crystal, space group, method, result, lab value
InCl, P63/mmc, DFT-HSE06, calculated direct band gap 3.11 eV, -
Y2O2BrCl, No. 99, r2SCAN+rVV10, calculated direct band gap 5.17 eV, -
CaMgSi2O6, P1, DFT-r2SCAN, calculated direct band gap 5.65 eV, -
Al3AsSe3, Cm, HSE06+D3, calculated direct band gap 1.92 eV; mass per unit volume 4.00 g/cm³; signed distance to the hull of all other phases (positive above) 32 meV atom⁻¹, -
AuCoO2, No. 194, DFT-HSE06, calculated direct band gap 2.43 eV, -
LiB4O2N3, No. 42, DFT-HSE06, calculated direct band gap 2.39 eV, -
lanthanum oxide iodide, No. 129, HSE06+D3, calculated direct band gap 4.41 eV; mass per unit volume 6.33 g/cm³; signed distance to the hull of all other phases (positive above) -182 meV atom⁻¹, "optical gap 4.82 eV (powder, diffuse reflectance edge)"
caesium hydride, No. 221, DFT-HSE06, calculated direct band gap 3.65 eV, CsH (Fm-3m): band gap 4.4 eV (at zero pressure)
SrBaP2O7, No. 36, r2SCAN+rVV10, calculated direct band gap 5.66 eV, -
In2LiRbO4, No. 166, DFT-r2SCAN, calculated direct band gap 2.99 eV, -
Li2SnPoO6, Pnn2, DFT-HSE06, calculated direct band gap 2.74 eV, -
CdGeO3 ilmenite, R-3, DFT-HSE06, calculated direct band gap 3.52 eV, -
NaCl·H2O, Pmma, DFT-HSE06, calculated direct band gap 6.63 eV, -
GaScSr3O6, No. 167, DFT-r2SCAN, calculated direct band gap 4.58 eV, -
rock-salt ZnO, Fm-3m, DFT-HSE06, calculated direct band gap 3.96 eV, ZnO (P63mc): band gap 3.2 eV (300 K)
Ba2BiSbO6, Fm-3m, DFT-HSE06, calculated direct band gap 4.00 eV, -
caesium magnesium bromide, No. 194, DFT-HSE06, calculated direct band gap 5.46 eV, -
Sc2CCl2, No. 166, DFT-HSE06, calculated direct band gap 2.02 eV, -
Ca4BaSb3, No. 162, DFT-PBE, calculated direct band gap 0.53 eV, -
CdP2H6Br2, No. 12, r2SCAN+rVV10, calculated direct band gap 3.53 eV, -
PbAsO3Br, No. 148, HSE06+D3, calculated direct band gap 3.68 eV; mass per unit volume 6.46 g/cm³; signed distance to the hull of all other phases (positive above) 15 meV atom⁻¹, -
thortveitite-type In2Ge2O7, C2/m, DFT-HSE06, calculated direct band gap 3.94 eV, band gap 4.43 eV
WAlGaO6, No. 149, DFT-HSE06, calculated direct band gap 4.10 eV, -
KNb3O12Se2, No. 166, HSE06+D3, calculated direct band gap 4.57 eV; mass per unit volume 4.28 g/cm³; signed distance to the hull of all other phases (positive above) 42 meV atom⁻¹, -